DFT results

DFT-r2SCAN predicts that Ca6IrZn (Amm2) has a 5d orbital population per Ir atom (occupied states) of 8.9, an occupied Ir 5d band centre relative to EF of -2.01 eV, a 3d orbital population per Zn atom (occupied states) of 10 and an occupied Zn 3d band centre relative to EF of -7.33 eV.
r²SCAN+rVV10 gives EuI2F (P63/mmc) a V/N of 30 Å3/atom.
DFT-r2SCAN gives C14 YbOs2 a D(EF) with spin-orbit interaction of 2.04 per eV per atom.
DFT-r2SCAN predicts that Cu6Au5Ge (Immm) has an interband part of Im ε(ω) at a photon energy of 0.5 eV of 137, an interband part of Im ε(ω) at a photon energy of 0.75 eV of 69, an interband part of Im ε(ω) at a photon energy of 1 eV of 35, an interband part of Im ε(ω) at a photon energy of 1.25 eV of 22, an interband part of Im ε(ω) at a photon energy of 1.5 eV of 15 and an interband part of Im ε(ω) at a photon energy of 2 eV of 9.6.
DFT-r2SCAN gives La8Y2Mg (C2/m) an orbital-resolved DOS at EF for La 5d (eV⁻¹ per La atom) of 1.19, an orbital-resolved DOS at EF for La 4f (eV⁻¹ per La atom) of 0.13 and an orbital-resolved DOS at EF for Y 4d (eV⁻¹ per Y atom) of 1.24.
DFT-r2SCAN predicts that V5Mn4Fe (P4/mmm) has an ε1 at 633 nm of 6.6 and a dielectric loss factor ε″ at 633 nm wavelength of 19.
r²SCAN+rVV10 gives Ba4AuZn (P4/mmm) an absorption cross section per unit volume of a small sphere in water from 400 to 700 nm of 39 μm²/μm³ and an absorption cross section per unit volume of a small sphere in water from 700 to 1350 nm of 7.7 μm²/μm³.
r²SCAN+rVV10 shifted to the HSE06 gap predicts that Cs6NiSi2S8 (P-1) has a n (λ = 589 nm, E at 28° to a) of 1.87, an index of refraction at 589 nm for light polarized 45° from the c-axis of 1.89 and a n (λ = 589 nm, E along another direction 45° from c) of 1.99.
DFT-HSE06 predicts that Fe3Ni3B2 (P21) has a calculated Eg of 0.0 eV.
DFT-r2SCAN predicts that NpCr2Si2C (P4/mmm) has a Vzz(C) of 2.16 ×10²¹ V/m² and a carbon electric field gradient (EFG) asymmetry parameter of 0.00.
r²SCAN+U predicts that ZnFeTi(PO4)3 (R3c) has a 3p orbital population per P atom (occupied states) of 1.0, a normalized first moment of the occupied P 3p projected density of states about the VBM of -5.25 eV, a 2p orbital population per O atom (occupied states) of 5.1 and a normalized first moment of the occupied O 2p projected density of states about the VBM of -3.03 eV.
DFT-r2SCAN gives CaRh3ZnSi (P-6m2) a N(EF) of 0.44 per eV per atom.
r²SCAN+U gives KCu2H3S2O10 (C2/m) a 3p orbital population per S atom (occupied states) of 1.2, a normalized first moment of the occupied S 3p projected density of states about the VBM of -6.19 eV, a 2p orbital population per O atom (occupied states) of 5.0 and a normalized first moment of the occupied O 2p projected density of states about the VBM of -3.26 eV.
GW (G0W0@r²SCAN) predicts that Sr4Ti3O10 (I4/mmm) has a calculated Eg^dir of 4.10 eV, a QP renormalization factor Z_VBM of 0.74, a Z_CBM of 0.75, a calculated band gap in the presence of spin-orbit coupling of 3.67 eV and a calculated minimum direct band gap with spin-orbit coupling of 4.08 eV. When Sr4Ti3O10 (I4/mmm) is measured, the band gap is 3.39 eV (film, 49.3 nm, in the basal plane, ellipsometry and reflectivity).
r²SCAN+U predicts that NaFe(SO4)2 (C2/m) has a stiffness coefficient c11 of 95.0 GPa, a stiffness coefficient c12 of 40.3 GPa, a stiffness coefficient c13 of 12.8 GPa, a stiffness coefficient c22 of 176 GPa, a stiffness coefficient c23 of 28.0 GPa and a stiffness coefficient c33 of 47.9 GPa.
DFT-r2SCAN gives CaAgSn2 (Cmcm) a V/N of 26 Å3/atom.